Calculated properties

* BaLaGa4 [P6/mmm]: PET-OMat-S (machine-learned potential) formation enthalpy -0.58 eV atom⁻¹
* MgSc2N [R-3m, #166]: r2SCAN (remark: without LO-TO splitting) highest-frequency Γ mode without LO–TO splitting 459 cm⁻¹
* LuCuO2 [P6_3/mmc, #194]: SevenNet-l3i5 (machine-learned potential) modulus of rigidity (Hill average) 32.93 GPa, VRH Young's modulus 90.27 GPa, C11 163.9 GPa, C12 60.62 GPa, C13 86.01 GPa, C33 315.8 GPa
* ScZnInO4 [Imma, #74]: r2SCAN+D3(BJ) formation enthalpy -2.48 eV atom⁻¹
* CaSn2O5 [C2/c, #15]: PBEsol m_e* 0.29 m_e
* TiHf3Mo2C3 [P3m1]: MACE-MPA-0 (machine-learned potential) modulus of rigidity (Hill average) 53.84 GPa, VRH Young's modulus 146.7 GPa, C11 330.4 GPa, C12 106.9 GPa, C13 98.90 GPa, C33 323.4 GPa
* GaAl5PAs5 [P3m1, #156], biaxially strained by +1.2% in the (0001) plane: PBEsol min. optical phonon freq. at Γ (imag. as negative) 41.86 cm⁻¹
* VNi2Al3 [P4/mmm]: PET-OMat-S (machine-learned potential) C44 125.5 GPa, Poisson's ratio (Voigt–Reuss–Hill average) 0.289, longitudinal sound speed in the polycrystalline material 6.802 km s⁻¹, v_t (polycrystal) 3.708 km s⁻¹, Debye temperature from elastic constants 526.6 K
* roquesite (copper indium disulfide), biaxially strained by +1% in the (001) plane: HSE06 volume 21.7 Å3/atom [experiment: unstrained CuInS2 (I-42d): volume = 21.22 Å³/atom (diffraction)]
* Cu2ZrP2 [P-3m1]: r2SCAN+SOC density of states within about 0.2 eV of the Fermi energy 0.123 states/eV per atom
* fluorite cadmium difluoride: rev-vdW-DF2 formation enthalpy -2.27 eV atom⁻¹ [experiment: formation enthalpy = -700.4 kJ/mol, or -2.42 eV/atom (298 K, fluorine bomb calorimetry)]
* Y2AgGa [Amm2, #38]: HSE06 v_t (polycrystal) 2.304 km s⁻¹, Debye temperature from elastic constants 263.7 K
* Ca2SnGeS4 [P2/m, #10]: HSE06 theoretical density 3.595 g/cm³, average nearest-neighbour interatomic distance 2.829 Å, a-axis length 6.965 Å, b-axis lattice constant 4.016 Å, unit-cell parameter c 6.995 Å, β (conventional cell) 109.3 deg
* AlPbO3 [P-31m, #162], +1% uniaxial strain parallel to [11-20]: HSE06 mean lateral strain ε_lat -0.271 %
* FrOsF6 [R-3, #148]: PBEsol net magnetic moment μ 0.38 μB/atom
* Pb4SSe2Te [P4/mmm, #123]: revTPSS volume 29.7 Å3/atom